Simulation summary

formula	symmetry	system	measured	functional	remark	result
zirconium orthogermanate (ZrGeO4)	I-4m2, No. 119	-	-	mBJ	-	hole mass (harmonic mean over directions) 5.115 m_e
Pt3Rb2S4	Fmmm, No. 69	(001)-plane biaxial strain: -2%	-	PBEsol	-	lowest optical phonon at the zone centre (negative if imaginary) 55.70 cm⁻¹; mean electronic relative permittivity 6.441; long-wavelength refractive index (mean over directions) 2.538
K2NaYCl6	R-3	+1.5% biaxial strain in the (0001) plane	-	LDA	-	calculated smallest direct gap 4.990 eV
CaTiGe2O7	C2	-0.5% biaxial strain in the (001) plane	-	rigid-ion Morse (force field)	-	volume 12.6 Å³/atom
NiPtFe5Mn	Amm2, No. 38	-	-	PBEsol	-	magnetic moment 2.19 μB/atom
C38-type manganese aluminum germanide	-	uniaxial [100] strain of +0.5%	unstrained MnAlGe (P4/nmm): band gap = 0 eV (metallic, no gap)	LDA	-	calculated band gap 0.00 eV
In7Te10	R32, No. 155	at 1.5 GPa	-	HSE06	-	calculated band gap 1.76 eV
Ti8C2N3	C2/m, No. 12	at 6 GPa	-	CHGNet 0.3.0 (machine-learned potential)	-	volume 11.5 Å³/atom
C6HCl2N3O6	C2, No. 5	at 1.5 GPa	-	TASK	doubtful	hole mass (harmonic mean over directions) 5.035 m_e
β-cristobalite silicon(IV) oxide	I-42d, No. 122	(100)-plane biaxial strain: -1.2%	unstrained SiO2 (P42/mnm): optical gap = 8.75 eV (single crystal, 290 K, optical absorption threshold)	GLLB-SC	-	calculated smallest direct gap 10.37 eV
PtHfSr2O6	C2/m, No. 12	at 10 GPa	-	r2SCAN	doubtful	hole mass (harmonic mean over directions) 2.931 m_e
NiPtIr2Si4	Amm2, No. 38	-	-	WC	-	density of states within about 0.2 eV of the Fermi level 0.296 states/eV per atom